- ordered GeSe₀.₅S₀.₂₅Te₀.₂₅ (Cmmm, #65): HSE06 formation energy -0.09 eV/atom
- Cs₂KInCl₆ (R3̄, #148): PBEsol low-frequency dielectric constant 8.1
- hcp nickel: HSE06 (remark: doubtful: the cell isn't fully relaxed) mean atomic volume 11.7 Å3/atom; vs measured: Ni (Fm-3m): volume 10.94 Å³/atom (diffraction)
- CsKHgTe (F-43m): PET-OMat-S (machine-learned potential) bulk modulus K 12 GPa
- BaCa₂PAs (P4mm, #99), fixed BaCa₂PSb cell: r2SCAN (remark: without LO-TO splitting) highest Γ-point phonon frequency 305 1/cm
- 3R-gallium selenide, shear strain of +3% between the [112̄0] and [11̄00] directions: HISS computed direct gap Eg,dir 2.271 eV; vs measured: unstrained GaSe (R3m): band gap 2.0 eV
- ordered TiTa₀.₅Nb₀.₅Ru₂ (P4/mmm, #123): PBEsol C33 325.9 GPa, C44 88.19 GPa, Poisson's ratio from the Hill-averaged bulk and shear moduli 0.362, longitudinal wave velocity of the polycrystalline aggregate 5.692 km s⁻¹, transverse wave speed cT in a polycrystalline solid 2.651 km s⁻¹, Debye temperature from elastic wave velocities 361.7 K
- MgGeS₂ (R3̄m, #166): TASK computed direct gap Eg,dir 2.196 eV
- MnNiO₂ (Cmmm, #65), at 4 GPa: LDA average DOS within approximately ±0.2 eV of the Fermi level 0.732 states/eV per atom, degree of spin polarisation around EF 13.12 %, maximum site-projected spin moment 3.797 μ_B
- ZrRhBi (F-43m): PBEsol (remark: without LO-TO splitting) highest Γ-point phonon frequency 196 1/cm
- Ca2RuGa3 (R-3m): HSE06 computed energy band gap 0.00 eV
- Bi₃O₄Cl (P4/mmm, #123): BEEF-vdW formation energy -1.34 eV/atom